First-principles data

compound, space group, system, method, remark, ionization potential [eV], experiment
tetragonal chalcocite (Cu2S), -, "(001)-oriented surface, 7.8 Å film", PBEsol, -, 4.70, -
orthorhombic PdS2, -, "2D slab, 2 layers", rev-vdW-DF2, -, 5.39, -
Ga4SeS3, -, 2D slab, WC, doubtful, 6.00, -
Sn2GeSi, R3m, "(11-20) surface, 4.3 Å film, hydrogen-capped", PBEsol, -, 5.00, -
Sr2PdO3, Immm, "(001)-oriented surface, 19.1 Å film", PBEsol, -, 2.81, -
MnBi2Te4, -, 2D slab, PBE, -, 3.82, -
Pt3Se4S2, R3, "2D slab, 2 layers", LDA, doubtful, 4.85, -
zinc-blende SiGe, F-43m, "(110) surface, 5.9 Å film, hydrogen-capped", WC, -, 4.61, -
Sb2SSeTe, P21/m, "2D slab, 1 layer", PBEsol+D3(BJ), -, 5.14, -
cubic CdTe, -, "(110)-oriented surface, 11.7 Å film", LDA, -, 5.46, "ionisation energy = 5.78 eV ((110) face, photothreshold)"
WSSe, P-3m1, "2D slab, 1 layer", LDA, doubtful, 6.05, -
Al3PAs2, I-4m2, "(100) surface, 10.0 Å film", HSE06@PBE, -, 5.83, -
WMoTe4, Cm, "2D slab, 2 layers", r2SCAN+rVV10, doubtful, 4.99, -
Hf4Se3S5, Cm, "2D slab, 3 layers", LDA, -, 6.06, -
InGa4As5, I-4, "(100)-oriented surface, 13.7 Å film", HSE06, -, 5.29, -
2H-MoTe2, -, "2D slab, 3 layers", LDA, -, 4.98, "MoTe2 (P63/mmc): ionisation energy = 4.9 eV ((0001) face, photoemission)"
Sn2Pt2S4Te3Se, -, sheet, LAK, doubtful, 4.75, -
MoSSe, P-3m1, "2D slab, 1 layer", r2SCAN+rVV10, doubtful, 5.48, -
BiSb5Te9, Cm, "sheet, 1 layer", PBE+D4, -, 4.99, -
SnPb2S3, Immm, "(100)-oriented surface, 8.3 Å film", LDA, -, 4.64, -
Ge2SSe, P21/m, "2D slab, 2 layers", LDA, -, 4.91, "Ge2SSe (alloy, Pnma): ionisation energy = 5.6 eV (XPS)"
Sc3Sb3Se2STe6, -, 2D slab, PBEsol, doubtful, 4.26, -
B2NP, R3m, "(11-20)-oriented surface, 7.3 Å film", PBE, -, 5.05, -
tetragonal GeO2, -, "(100)-oriented surface, 4.4 Å film", LAK, -, 9.05, -